DFT results

PET-MAD-S 1.6+D3(BJ) (machine-learned potential) gives X2-Sc2SiO5 (+1.5% biaxial strain in the (001) plane) an atomic volume of 12 Å³ per atom.

PBEsol predicts that AgMnTe2 (Cm, no. 8) has an atomic volume of 25 Å³ per atom.

PBEsol predicts that FrK2Ag3Sb2 (R-3m, no. 166) has an atomic volume of 32 Å³ per atom.

SevenNet-l3i5 (machine-learned potential) gives Ga3As2Se (P-3m1, no. 164) an atomic volume of 20 Å³ per atom.

HSE06+D3(BJ) predicts that C14H8AuP6O2 (P-1) (at 3 GPa) has an atomic volume of 11 Å³ per atom.

HISS predicts that CrIn (Fd-3m, no. 227) has an atomic volume of 20 Å³ per atom.

r2SCAN+D3(BJ) predicts that LiAgSc2Se4 (I-4) has an atomic volume of 26 Å³ per atom.

MACE-MPA-0 (machine-learned potential) gives La2Au6Al (P-3m1) (-0.8% uniaxial strain along [0001]) an atomic volume of 22 Å³ per atom.

Experimentally, C5H4N2O2 (P21/m) at ambient pressure has a volume of 10.17 Å³/atom (293 K, diffraction). r2SCAN+D3(BJ) gives C5H4N2O2 (P21/m) (at 4 GPa) an atomic volume of 8 Å³ per atom.

PBEsol gives Cd6S5Te (R3, no. 146) (-0.5% uniaxial strain along [1-100]) an atomic volume of 26 Å³ per atom.

In the lab, TaRu (P4/mmm) shows a volume of 15.96 Å³/atom (diffraction). PBEsol predicts that TaRu (P4/mmm, no. 123) has an atomic volume of 16 Å³ per atom.

SevenNet-l3i5 (machine-learned potential) gives LiLu2NbO6 (P21/c, no. 14) (+0.8% biaxial strain in the (010) plane) an atomic volume of 12 Å³ per atom.

r2SCAN gives TiW (I41/amd, no. 141) an atomic volume of 16 Å³ per atom.

r2SCAN gives KBiNb2O6 (I-42m, no. 121) an atomic volume of 13 Å³ per atom.

HSE06 gives NpN (P63/mmc, no. 194) (remark: doubtful) an atomic volume of 16 Å³ per atom.

When SiO2 (P42/mnm) is measured, the volume is 7.75 Å³/atom (diffraction). r2SCAN-L predicts that stishovite (SiO2) (P42/mnm) has an atomic volume of 8 Å³ per atom.

WC predicts that In3GaTe2S2 (F222) (at 3 GPa) (remark: doubtful: the k-mesh, or the interpolation on it, may be too coarse) has an atomic volume of 25 Å³ per atom.

HISS predicts that Ta4Sb2AsP (P-3m1, no. 164) (remark: doubtful: it relaxed to a cell whose proportions differ from the given one's by over 8%) has an atomic volume of 19 Å³ per atom.

r2SCAN predicts that Sc6GaSi (P-6m2) has an atomic volume of 20 Å³ per atom.

WC gives TiZr3S6Se2 (R-3m, no. 166) an atomic volume of 22 Å³ per atom.

PBEsol gives Nb2V3Mo (R-3m, no. 166) (-3% biaxial strain in the (0001) plane) an atomic volume of 15 Å³ per atom.

HSE06 predicts that LaZn2SbAs (P4/nmm, no. 129) has an atomic volume of 23 Å³ per atom.

In experiments on WSe2 (P63/mmc) at ambient pressure, the volume is 20.15 Å³/atom (diffraction). rev-vdW-DF2 gives WSe2 (P-6m2) (at 8 GPa) an atomic volume of 20 Å³ per atom.

SCAN gives Rb3TaS4 (I-43m) an atomic volume of 32 Å³ per atom.